Calculated properties

## tetragonal Zr₃Si₂ [No. 127], (211) surface plane
r2SCAN meta-GGA results
work function: 3.69 eV

## luzonite-type In₀.₇₅Ga₀.₂₅As [No. 215]
r2SCAN+rVV10 results
density: 5.56 g/cm³
energy above competing phases: 15 meV/atom
cohesive energy: 3.26 eV/atom

## tetragonal Zn₂Pd₂Sr [No. 139]
r2SCAN meta-GGA results
density: 7.27 g/cm³
energy above competing phases: 16 meV/atom
cohesive energy: 3.18 eV/atom
states at Fermi level: 0.33 per eV per atom

## MgZr(BO3)2 [R-3]
r2SCAN meta-GGA results
volume: 9.9 Å³ per atom

## cubic In₂CuSe₄ [No. 227]
r2SCAN+rVV10 results
shear modulus: 23 GPa
Young's modulus: 62 GPa

## orthorhombic Zn₃SrNaSi [No. 69]
r2SCAN+rVV10 results
net magnetic moment: 0.00 μB per atom

## Nb2As4O11 [P-1]
r2SCAN meta-GGA results
bulk modulus: 31 GPa

## monoclinic ScAsS₃ [No. 11]
HSE06 hybrid DFT results
calculated least direct gap: 1.88 eV

## kagome Bi₅Ti₃Cs
Ziman's formula (on r2SCAN's electron-phonon coupling, with PBEsol's spin-orbit correction) results
rise of the phonon-limited resistivity with temperature at 300 K: 0.355 % per K

## rhombohedral ZrCaAs₂ [No. 166]
r2SCAN meta-GGA results
net magnetic moment: 0.00 μB per atom

## hexagonal VSi₂
r2SCAN+rVV10 results
remark: the magnetic order is undecided
largest atomic moment: 0.17 μB
magnetisation: 0.06 T
size of the spin polarisation at Fermi level: 16 %
lead of parallel spins over the best other order: 1 meV per magnetic atom

## monoclinic V₃Ca₂O₈ [No. 12]
r2SCAN+U, with HSE06's ε∞ results
static dielectric constant: 20.7

## alpha'-Sr₂SiO₄ [No. 62]
r2SCAN meta-GGA results
density: 4.56 g/cm³
energy above competing phases: 6 meV/atom
cohesive energy: 6.09 eV/atom
measured: density = 4.5 g/cm³ (orthorhombic, 298 K)

## Au3In2 [P-3m1]
vdW-DF-cx results
density: 13.07 g/cm³
energy above competing phases: 40 meV/atom
states at Fermi level: 0.27 per eV per atom

## filled skutterudite Fe₄LaSb₁₂
r2SCAN+DMFT at 600 K with no U on the anions and a fixed double counting results
daylight transmittance of a metal's 10 nm film by DMFT: 11 %
paramagnet's gap in DMFT's optics: 0.0 eV
weight of the conductivity under 0.5 eV by DMFT, as a share of the bands': 79 %
absorption coefficient at 5000 nm by DMFT: 9.1 per μm
reflectance at 5000 nm by DMFT: 61 %
solar absorptance of a flat surface by DMFT: 42.7 %
measured: band gap = 0 eV (a metal, no gap)

## tetragonal AlMn₆Si [No. 123]
r2SCAN, from the optical spectrum results
plasma energy of the free electrons: 3.27 eV

## Ca3MoO6 [Cmc21]
r2SCAN meta-GGA results
volume: 15.5 Å³ per atom

## orthorhombic ordered Ga₀.₅Al₀.₅N [No. 33], (010) surface plane
r2SCAN+rVV10 results
surface energy: 2.45 J/m²

## orthorhombic Ga₂SrS₄ [No. 66]
HSE06 hybrid DFT results
calculated least direct gap: 3.94 eV
calculated band gap with spin-orbit coupling: 3.86 eV
measured: Ga2SrS4 (orthorhombic, Fddd): band gap = 4.4 eV

## CuZn3InS5 [C2221], temperature: 300
Boltzmann equation in the hybrid HSE06 results
mean lattice thermal conductivity at 300 K by the Boltzmann equation in HSE06: 12.20 W/(m K)
lattice thermal conductivity in its worst direction at 300 K by the Boltzmann equation in HSE06: 10.74 W/(m K)
ratio of the best direction's lattice thermal conductivity to the worst's at 300 K by the Boltzmann equation in HSE06: 1.24
mean width of the phonons, as a share of their frequency, in HSE06 at 300 K: 1.9 %

## Ag2GeO3 [P212121], (011) surface
r2SCAN meta-GGA results
surface energy: 0.66 J/m²

## monoclinic SbS₂ [No. 4]
AMSET without the carriers' screening of phonons (r2SCAN's bands fitted to HSE06's, with spin-orbit coupling) results
share of polar phonons in the pure crystal's scattering of electrons at 600 K: 96 %
ratio of the best axis's peak power factor with electrons at 600 K by AMSET to the worst axis's at that doping: 11.9
peak power factor with electrons at 600 K by AMSET along the best axis: 37.5 μW/(cm K²)
conductivity with 10¹⁹ electrons per cm³ at 600 K by AMSET: 23 S/cm
mobility with 10¹⁹ electrons per cm³ at 600 K by AMSET: 15 cm²/(V s)

## rhombohedral BiHoS₃ [No. 161]
r2SCAN meta-GGA results
remark: 4f moments left out
net magnetic moment: 0.00 μB per atom

## rhombohedral La₂GeCl₂ [No. 166]
r2SCAN+rVV10 results
bulk modulus: 27 GPa

## orthorhombic IrCa₃N₃ [No. 63]
r2SCAN meta-GGA results
volume: 15.5 Å³ per atom

## trigonal Cd₂Na₇ [No. 164]
r2SCAN+rVV10 results
volume: 29.5 Å³ per atom

## trigonal SnBiLiTe₃ [No. 156]
r2SCAN+rVV10 results
formation energy: -0.49 eV per atom

## GdFeO3-type TiLaO₃, (121) surface plane
r2SCAN+rVV10 results
surface energy: 1.44 J/m²

## cubic RhAsS [No. 198], carriers: electrons
HSE06 with spin-orbit coupling where it matters, over all directions results
mean electron effective mass: 1.61 electron masses

## tetragonal Ti₆CN₂ [No. 136]
r2SCAN meta-GGA results
formation energy: -1.23 eV per atom

## LaMg2Bi2 [P-3m1]
r2SCAN meta-GGA results
resistivity times mean free path: 24.8 10⁻¹⁶ Ω m²
resistivity times mean free path, along the best axis: 17.4 10⁻¹⁶ Ω m²
resistivity times mean free path, along the worst axis: 161.5 10⁻¹⁶ Ω m²
spin polarisation of the current, negative for the minority spin: 0.00 %

## orthorhombic BiMg₂N [No. 63], (010) surface plane
r2SCAN meta-GGA results
surface energy: 0.29 J/m²